formula & space group & theory & remark & result & measured \\
\hline
K$_{2}$CrSnF$_{6}$ & #139 & r2SCAN+U & - & highest magnetic moment on any atom 3.11 μB; μ_0M_s 0.00 T; FM stabilisation energy against the most favourable competing order -2 meV per magnetic atom & - \\
CrCl & #63 & r2SCAN+U & - & highest magnetic moment on any atom 3.96 μB; μ_0M_s 0.00 T; FM stabilisation energy against the most favourable competing order -84.9 meV per magnetic atom & - \\
Sr2Ac2Fe4O11 & P4/mmm & r2SCAN meta-GGA & - & highest magnetic moment on any atom 3.64 μB; μ_0M_s 0.00 T; FM stabilisation energy against the most favourable competing order -243 meV per magnetic atom & - \\
KMn$_{2}$SnO$_{6}$ & #63 & GGA-PBE & - & highest magnetic moment on any atom 3.05 μB; μ_0M_s 0.07 T; FM stabilisation energy against the most favourable competing order -28 meV per magnetic atom & - \\
Ti$_{2}$Be$_{3}$Ga & #166 & r2SCAN meta-GGA & - & highest magnetic moment on any atom 0.84 μB; μ_0M_s 0.00 T; magnitude of the spin polarization at the Fermi level 0.0 %; FM stabilisation energy against the most favourable competing order -12 meV per magnetic atom & - \\
InOsTcO$_{6}$ & #113 & r2SCAN meta-GGA & - & highest magnetic moment on any atom 1.49 μB; μ_0M_s 0.00 T; FM stabilisation energy against the most favourable competing order -154.9 meV per magnetic atom & - \\
Li5Ti3O8 & F222 & r2SCAN meta-GGA & - & highest magnetic moment on any atom 0.31 μB; μ_0M_s 0.00 T; FM stabilisation energy against the most favourable competing order -9 meV per magnetic atom & - \\
CsFeSi$_{2}$O$_{6}$ & #1 & r2SCAN+U & - & highest magnetic moment on any atom 3.73 μB; μ_0M_s 0.00 T; FM stabilisation energy against the most favourable competing order -114.3 meV per magnetic atom & - \\
FePdF$_{6}$ & #15 & r2SCAN+U & - & highest magnetic moment on any atom 4.01 μB; μ_0M_s 0.00 T; FM stabilisation energy against the most favourable competing order -18 meV per magnetic atom & - \\
Cr2CF2 & P-3m1 & r2SCAN+rVV10 & - & highest magnetic moment on any atom 2.46 μB; μ_0M_s 0.00 T; FM stabilisation energy against the most favourable competing order -315 meV per magnetic atom & - \\
Cs$_{4}$Ni$_{3}$FeO$_{8}$ & #8 & r2SCAN+U & the magnetic order is undecided & highest magnetic moment on any atom 3.60 μB; μ_0M_s 0.08 T; FM stabilisation energy against the most favourable competing order -184 meV per magnetic atom & - \\
Ba$_{6}$NiZn$_{3}$ & #12 & r2SCAN meta-GGA & - & highest magnetic moment on any atom 0.08 μB; μ_0M_s 0.02 T; magnitude of the spin polarization at the Fermi level 9 %; FM stabilisation energy against the most favourable competing order 105 meV per magnetic atom & - \\
Li3EuAg2 & P6/mmm & r2SCAN meta-GGA & - & highest magnetic moment on any atom 6.94 μB; μ_0M_s 0.69 T; magnitude of the spin polarization at the Fermi level 28 %; FM stabilisation energy against the most favourable competing order 28 meV per magnetic atom & - \\
KNaMn$_{2}$O$_{4}$ & #31 & r2SCAN+U+rVV10 & - & highest magnetic moment on any atom 3.30 μB; μ_0M_s 0.00 T; FM stabilisation energy against the most favourable competing order -61.8 meV per magnetic atom & - \\
Rb$_{2}$NiFeO$_{4}$ & #5 & r2SCAN+U & - & highest magnetic moment on any atom 3.63 μB; μ_0M_s 0.00 T; FM stabilisation energy against the most favourable competing order -310 meV per magnetic atom & - \\
RbCoI$_{3}$ & #221 & r2SCAN+rVV10 & - & highest magnetic moment on any atom 2.40 μB; μ_0M_s 0.00 T & - \\
AgGdO2 & R-3m & r2SCAN meta-GGA & - & highest magnetic moment on any atom 6.86 μB; μ_0M_s 0.00 T; FM stabilisation energy against the most favourable competing order -4 meV per magnetic atom & - \\
Mn$_{2}$NiH$_{6}$ & #71 & r2SCAN meta-GGA & - & highest magnetic moment on any atom 2.69 μB; μ_0M_s 1.28 T; magnitude of the spin polarization at the Fermi level 76 %; FM stabilisation energy against the most favourable competing order 112 meV per magnetic atom & - \\
BaNdMo$_{2}$O$_{6}$ & #123 & GGA-PBE & 4f moments left out & highest magnetic moment on any atom 0.76 μB; μ_0M_s 0.00 T; magnitude of the spin polarization at the Fermi level 0.0 %; FM stabilisation energy against the most favourable competing order -84 meV per magnetic atom & - \\
CsMnFeN$_{2}$ & #119 & r2SCAN meta-GGA & - & highest magnetic moment on any atom 3.08 μB; μ_0M_s 0.00 T & - \\
Rb$_{2}$InCrCl$_{6}$ & #225 & r2SCAN+U & - & highest magnetic moment on any atom 2.93 μB; μ_0M_s 0.00 T; FM stabilisation energy against the most favourable competing order -29 meV per magnetic atom & - \\
Nb$_{3}$Fe & #223 & GGA-PBE & - & highest magnetic moment on any atom 1.25 μB; μ_0M_s 0.00 T; magnitude of the spin polarization at the Fermi level 0.0 %; FM stabilisation energy against the most favourable competing order -11 meV per magnetic atom & - \\
Rb$_{2}$IrO$_{4}$ & #139 & r2SCAN meta-GGA & - & highest magnetic moment on any atom 0.76 μB; μ_0M_s 0.24 T; magnitude of the spin polarization at the Fermi level 71 %; FM stabilisation energy against the most favourable competing order 0.0 meV per magnetic atom & - \\
Li2CoCrS4 & C2/m & r2SCAN meta-GGA & - & highest magnetic moment on any atom 2.64 μB; μ_0M_s 0.00 T; FM stabilisation energy against the most favourable competing order -16 meV per magnetic atom & - \\
Sr$_{2}$CoO$_{3}$F & #20 & r2SCAN meta-GGA & - & highest magnetic moment on any atom 2.64 μB; μ_0M_s 0.00 T; FM stabilisation energy against the most favourable competing order -118 meV per magnetic atom & Sr2CoO3F (alloy, I4/mmm): ordered moment = 3.18 μB (for Co, 3 K, neutron powder diffraction) \\
Sr$_{2}$CrMoO$_{6}$ & #139 & r2SCAN meta-GGA & - & highest magnetic moment on any atom 2.21 μB; μ_0M_s 0.19 T; magnitude of the spin polarization at the Fermi level 100 %; FM stabilisation energy against the most favourable competing order 56 meV per magnetic atom & - \\
TlFeF6 & R-3 & r2SCAN+U & - & highest magnetic moment on any atom 4.09 μB; μ_0M_s 0.00 T; FM stabilisation energy against the most favourable competing order -8 meV per magnetic atom & - \\
Gd2NiSnO6 & P21/c & r2SCAN meta-GGA & - & highest magnetic moment on any atom 6.86 μB; μ_0M_s 0.00 T; FM stabilisation energy against the most favourable competing order -2 meV per magnetic atom & - \\
FeAu(CN)$_{3}$ & #2 & r2SCAN meta-GGA & - & highest magnetic moment on any atom 1.79 μB; μ_0M_s 0.00 T; FM stabilisation energy against the most favourable competing order -5 meV per magnetic atom & - \\
Na$_{2}$Mn$_{2}$Si$_{2}$O$_{7}$ & #5 & r2SCAN meta-GGA & - & highest magnetic moment on any atom 3.96 μB; μ_0M_s 0.00 T; FM stabilisation energy against the most favourable competing order -49 meV per magnetic atom & - \\
Mg$_{4}$Ni$_{2}$GeO$_{8}$ & #139 & HSE06 hybrid DFT & - & highest magnetic moment on any atom 1.68 μB; μ_0M_s 0.00 T; FM stabilisation energy against the most favourable competing order -113 meV per magnetic atom & - \\
Ti$_{2}$CoAl & #225 & GGA-PBE & - & highest magnetic moment on any atom 1.51 μB; μ_0M_s 0.00 T; magnitude of the spin polarization at the Fermi level 0.0 %; FM stabilisation energy against the most favourable competing order -32 meV per magnetic atom & - \\